Relaxed structures from a DFT study of C on S's site in PbS (Fm-3m)

They can include metastable forms and reference structures, such as a clean host or a free molecule. Learned potentials proposed many of the starting structures, and made any amorphous part.

A periodic cell (CPb64S63, charge +1, atomic moments summing to 0.5 μB), relaxed in r2SCAN+rVV10:
128
Lattice="-11.8838 0 11.8838 0 11.8838 11.8838 -11.8838 11.8838 0" pbc="T T T"
Pb -5.934 5.938 0.005
Pb -5.902 2.999 2.997
S -2.737 2.956 2.975
Pb -0.015 2.981 2.983
S -6.014 5.865 2.994
Pb -2.994 5.949 2.99
Pb -8.877 5.969 2.988
Pb -11.907 8.936 2.991
Pb -5.916 8.898 2.993
S -8.888 9.142 2.987
Pb -14.815 11.839 2.988
S -11.9 11.842 2.989
Pb -8.904 11.856 2.987
S -8.903 5.948 5.942
Pb -8.86 3.008 5.97
S -5.93 2.966 5.95
Pb -5.929 5.94 5.992
S -2.978 5.937 5.962
Pb -11.867 5.952 5.981
Pb -14.83 8.907 5.952
S -11.863 8.921 5.965
Pb -8.894 8.948 5.982
S -5.924 8.898 5.969
Pb -2.947 8.913 5.977
Pb -5.913 11.848 5.987
Pb -17.796 11.885 5.983
S -14.829 11.878 5.961
Pb -11.853 11.897 5.96
S -8.881 11.892 5.952
Pb -14.799 14.848 5.97
S -11.861 14.87 5.957
Pb -11.907 17.833 5.989
S -8.861 14.887 8.708
Pb -14.835 5.944 8.922
S -11.882 5.951 8.936
Pb -8.91 5.975 8.944
Pb -17.8 8.922 8.927
S -14.831 8.91 8.927
Pb -11.87 8.93 8.928
S -8.891 8.948 8.934
Pb -5.917 8.92 8.942
S -2.947 8.91 8.934
S -17.798 11.878 8.939
Pb -14.823 11.877 8.924
S -11.858 11.894 8.927
Pb -8.888 11.909 8.902
S -5.913 11.879 8.929
S -14.805 14.852 8.925
Pb -11.85 14.863 8.897
Pb -14.835 17.828 8.939
S -11.881 17.834 8.927
Pb -11.847 2.978 8.959
S -5.938 5.937 8.969
Pb -20.772 11.905 8.954
Pb -17.78 14.844 8.957
S -8.867 3.005 9.135
Pb -14.805 2.964 11.878
S -11.861 2.985 11.904
S -14.863 5.936 11.889
Pb -5.945 5.928 11.873
Pb -11.915 5.951 11.878
S -8.921 5.973 11.855
S -17.808 8.894 11.901
Pb -14.832 8.915 11.885
S -11.86 8.927 11.91
S -5.933 8.911 11.911
Pb -20.779 8.951 11.881
Pb -8.892 8.976 11.903
Pb -17.802 11.848 11.886
Pb -23.738 11.894 11.902
S -20.767 11.893 11.898
S -14.824 11.881 11.903
Pb -11.857 11.895 11.883
S -8.89 11.927 11.89
Pb -5.915 11.889 11.886
S -2.944 11.877 11.894
S -17.775 14.837 11.876
Pb -14.781 14.853 11.892
S -11.822 14.86 11.889
Pb -8.865 14.895 11.891
S -5.924 14.851 11.924
S -14.847 17.807 11.9
Pb -11.872 17.835 11.887
S -8.906 17.832 11.907
Pb -14.836 20.788 11.908
S -11.864 20.806 11.898
Pb -20.68 14.965 11.986
S -12.067 5.87 14.872
Pb -9.171 6.074 14.863
S -14.803 8.918 14.87
Pb -11.881 8.946 14.874
Pb -5.984 8.975 14.875
S -8.867 9.186 14.868
S -17.864 11.72 14.876
S -11.908 11.83 14.872
S -5.937 11.761 14.875
Pb -14.806 11.866 14.872
Pb -8.901 11.933 14.87
Pb -17.675 14.6 14.882
Pb -11.807 14.848 14.873
S -14.562 14.864 14.86
S -8.72 15.024 14.861
C -19.519 16.117 14.877
S -18.264 17.408 14.879
Pb -14.802 17.756 14.872
S -12.016 17.799 14.873
S -14.81 20.793 14.87
Pb -20.673 14.965 17.74
S -11.861 8.923 17.835
Pb -8.891 8.972 17.84
S -14.825 11.881 17.839
S -8.885 11.932 17.846
Pb -14.778 14.85 17.843
S -14.845 17.809 17.836
S -17.815 20.793 17.843
Pb -11.854 11.894 17.862
S -17.781 14.841 17.88
S -11.83 14.861 17.857
Pb -17.828 17.816 17.885
S -20.807 17.861 17.873
Pb -14.822 11.875 20.814
S -11.86 11.894 20.819
Pb -17.783 14.843 20.8
S -14.804 14.851 20.804
S -17.82 17.82 20.783
Pb -20.793 17.853 20.793
Pb -23.753 20.812 20.815
S -20.773 20.829 20.811

A periodic cell (CPb64S63, charge +3, atomic moments summing to 0.5 μB), relaxed in r2SCAN+rVV10 with forces of up to 0.11 eV/Å left:
128
Lattice="-11.8838 0 11.8838 0 11.8838 11.8838 -11.8838 11.8838 0" pbc="T T T"
Pb -0.046 2.932 2.971
Pb -5.939 2.975 2.98
S -2.758 2.954 2.964
Pb -8.894 5.93 2.98
S -5.983 5.904 2.958
Pb -2.996 5.959 2.969
Pb -5.916 8.875 2.975
S -8.914 9.1 2.972
Pb -8.928 11.813 2.979
S -11.904 11.867 2.974
S -5.956 2.962 5.909
S -8.911 5.917 5.914
S -2.99 5.931 5.929
S -11.878 8.909 5.941
S -5.938 8.887 5.939
S -14.847 11.876 5.94
S -8.902 11.873 5.945
S -11.881 14.854 5.942
Pb -8.894 2.967 5.97
Pb -11.867 5.943 5.973
Pb -5.935 5.934 5.959
Pb -14.852 8.904 5.951
Pb -8.908 8.926 5.971
Pb -2.959 8.905 5.97
Pb -5.92 11.839 5.994
Pb -17.812 11.886 5.974
Pb -11.877 11.874 5.967
Pb -14.822 14.845 5.97
Pb -11.911 17.834 5.989
S -8.896 14.861 8.684
Pb -11.89 2.965 8.935
Pb -14.839 5.949 8.914
S -11.881 5.943 8.912
S -5.939 5.941 8.918
Pb -8.926 5.975 8.923
Pb -17.81 8.92 8.914
S -14.851 8.908 8.912
Pb -11.894 8.924 8.913
S -8.908 8.919 8.912
Pb -5.924 8.922 8.918
S -2.966 8.907 8.918
Pb -0.009 8.922 8.921
Pb -20.792 11.868 8.936
S -17.821 11.881 8.915
Pb -14.837 11.867 8.915
S -11.878 11.887 8.913
Pb -8.909 11.87 8.899
S -5.937 11.883 8.916
Pb -2.953 11.864 8.923
Pb -17.781 14.831 8.931
Pb -11.892 14.85 8.898
S -14.839 14.85 8.91
Pb -14.838 17.832 8.919
S -11.881 17.827 8.912
S -8.9 2.979 9.132
Pb -5.939 5.94 11.771
Pb -11.922 5.954 11.841
Pb -8.914 8.926 11.844
Pb -17.813 11.845 11.846
S -11.891 2.975 11.869
Pb -8.872 3.009 11.868
S -14.886 5.932 11.885
S -8.952 5.965 11.868
S -17.828 8.893 11.886
Pb -14.854 8.912 11.863
S -11.886 8.917 11.893
S -5.95 8.907 11.884
S -20.795 11.874 11.869
S -14.856 11.876 11.89
Pb -11.884 11.883 11.866
S -8.915 11.908 11.895
Pb -5.936 11.888 11.859
S -2.973 11.878 11.888
S -17.802 14.828 11.872
S -5.962 14.849 11.896
Pb -14.845 14.851 11.853
S -11.857 14.856 11.901
Pb -8.91 14.857 11.859
S -14.87 17.813 11.882
Pb -11.877 17.829 11.859
S -8.925 17.802 11.896
Pb -14.86 20.784 11.884
S -11.884 20.796 11.889
Pb -9.181 6.06 14.845
S -8.887 14.861 14.85
S -17.74 17.927 14.827
S -11.974 5.941 14.86
S -8.876 8.787 14.855
S -14.847 8.9 14.856
Pb -11.937 8.945 14.859
Pb -5.947 9.097 14.856
S -17.83 11.78 14.858
Pb -14.819 11.825 14.86
S -11.885 11.894 14.857
Pb -8.933 11.882 14.858
S -5.964 11.909 14.856
Pb -17.716 14.577 14.88
Pb -11.885 14.82 14.857
S -14.977 14.871 14.855
C -18.916 16.747 14.865
Pb -14.68 17.808 14.877
S -11.879 17.808 14.852
S -14.872 20.763 14.856
Pb -11.914 20.817 14.857
Pb -14.823 23.727 14.861
S -11.878 8.914 17.821
S -14.845 11.872 17.821
S -8.904 11.907 17.8
S -17.788 14.819 17.823
Pb -20.745 14.889 17.841
S -11.847 14.853 17.796
S -20.827 17.848 17.821
S -14.853 17.81 17.82
S -17.828 20.787 17.82
Pb -11.873 11.88 17.852
Pb -14.831 14.839 17.868
Pb -17.817 17.822 17.922
Pb -20.79 20.802 17.869
S -11.878 11.888 20.802
Pb -17.786 14.833 20.795
S -14.841 14.851 20.797
S -17.822 17.823 20.761
Pb -20.809 17.856 20.787
S -20.791 20.802 20.801
Pb -14.835 14.843 23.741
Pb -20.798 20.81 23.743
Pb -11.885 11.876 23.753
Pb -17.831 17.819 23.753

A periodic cell (CPb64S63, charge +1, atomic moments summing to 0.6 μB), relaxed in r2SCAN+rVV10:
128
Lattice="-11.8838 0 11.8838 0 11.8838 11.8838 -11.8838 11.8838 0" pbc="T T T"
Pb -5.976 2.99 2.986
S -2.773 2.961 2.968
Pb -0.06 2.987 2.97
S -6.051 5.852 2.981
Pb -3.026 5.95 2.972
Pb -5.934 8.881 2.976
S -8.916 9.119 2.975
Pb -8.917 11.825 2.967
S -11.912 11.858 2.977
S -5.965 2.966 5.946
S -8.914 5.931 5.938
S -2.998 5.934 5.942
Pb -14.839 8.925 5.945
S -14.838 11.876 5.947
Pb -11.846 11.93 5.944
S -8.891 11.879 5.931
S -11.897 14.875 5.936
Pb -8.886 3.004 6.039
Pb -5.956 5.935 5.978
Pb -0.05 5.935 5.975
Pb -11.879 5.958 5.974
S -11.894 8.924 5.952
S -5.95 8.894 5.95
Pb -2.961 8.921 5.969
Pb -8.916 8.968 5.971
Pb -5.951 11.849 5.968
Pb -17.812 11.89 5.974
Pb -14.801 14.849 5.972
Pb -8.932 5.933 8.935
S -11.9 5.951 8.924
Pb -17.834 8.93 8.91
S -14.858 8.909 8.912
Pb -11.877 8.934 8.919
S -8.916 8.942 8.925
Pb -5.949 8.931 8.924
S -2.974 8.908 8.917
S -17.817 11.877 8.926
Pb -14.838 11.891 8.914
S -11.876 11.895 8.912
S -5.933 11.878 8.91
Pb -8.907 11.95 8.853
Pb -17.843 14.843 8.948
Pb -5.966 14.842 8.888
S -14.832 14.853 8.918
Pb -11.828 14.863 8.857
S -8.892 14.882 8.86
Pb -14.841 17.82 8.923
S -11.895 17.833 8.912
Pb -8.927 17.805 8.885
Pb -8.908 0.062 8.972
Pb -11.832 2.979 8.982
S -5.953 5.938 8.984
S -8.891 3.002 9.055
Pb -5.932 5.961 11.83
Pb -8.896 14.881 11.787
Pb -11.853 0.039 11.889
Pb -14.819 2.964 11.857
S -11.895 2.99 11.911
S -14.886 5.931 11.871
Pb -11.947 5.94 11.86
S -8.923 5.929 11.854
S -17.835 8.886 11.884
Pb -14.848 8.92 11.861
S -11.89 8.921 11.895
S -5.961 8.911 11.891
Pb -20.804 8.959 11.853
Pb -8.915 9.003 11.868
Pb -17.83 11.836 11.861
S -20.776 11.881 11.899
S -14.844 11.878 11.891
Pb -11.878 11.897 11.861
S -8.905 11.889 11.868
Pb -5.931 11.896 11.86
S -2.958 11.877 11.881
S -17.83 14.843 11.873
Pb -14.768 14.853 11.859
S -11.877 14.86 11.878
S -5.958 14.85 11.892
S -14.857 17.807 11.879
Pb -11.884 17.841 11.866
S -8.92 17.818 11.881
Pb -5.969 17.812 11.87
Pb -14.843 20.807 11.886
S -11.894 20.807 11.884
Pb -20.583 15.071 12.391
Pb -9.247 6.143 14.825
Pb -17.62 14.546 14.841
C -19.691 15.961 14.832
S -18.447 17.239 14.849
S -12.106 5.901 14.86
S -14.839 8.909 14.857
Pb -11.926 8.969 14.859
Pb -5.994 8.973 14.859
S -8.903 9.16 14.86
S -17.868 11.697 14.861
S -5.955 11.729 14.86
Pb -14.808 11.844 14.858
S -11.914 11.856 14.862
Pb -8.923 11.941 14.853
S -14.602 14.847 14.855
Pb -11.826 14.851 14.859
S -8.771 15 14.89
Pb -14.821 17.764 14.859
S -12.066 17.805 14.863
Pb -8.906 17.8 14.857
S -14.84 20.79 14.857
Pb -11.927 20.819 14.86
Pb -14.834 23.726 14.857
Pb -20.568 15.1 17.155
S -11.889 8.918 17.822
Pb -8.912 9.002 17.838
S -14.841 11.88 17.823
S -8.901 11.893 17.842
S -17.87 14.855 17.842
Pb -14.769 14.854 17.836
S -20.809 17.799 17.836
S -14.852 17.807 17.823
S -17.847 20.796 17.828
Pb -11.875 11.897 17.858
S -11.89 14.859 17.862
Pb -17.815 17.844 17.887
S -17.833 17.82 20.733
Pb -11.874 8.934 20.801
Pb -14.839 11.893 20.797
S -11.877 11.895 20.812
S -14.833 14.851 20.792
Pb -14.845 17.817 20.79
S -20.799 20.823 20.794
